crystal, space group, case, functional, result, experiment
As₃PNb₄O₁₆, "P1, #1", -, PBEsol, ρ_calc 4.691 g/cc; average nearest-neighbour interatomic distance 1.819 Å; lattice constant a 4.894 Å; lattice parameter b 5.421 Å; lattice constant c 11.79 Å; mean As–neighbor distance (3 nearest neighbors) 1.873 Å, -
WMoGeSi₃, "Amm2, #38", -, r²SCAN, electronic density of states near the Fermi level (within about 0.2 eV) 0.077 states/eV per atom, -
InGaAl2O6, R3, "neutral Ga vacancy, 40-atom cell, from the pure elements", MACE-MPA-0 (machine-learned potential), energy of formation 7.94 eV, -
NbSiAs, "P4/nmm, #129", -, PBE, cell volume per atom 16.3 A^3/atom, volume 16.04 Å³/atom (diffraction)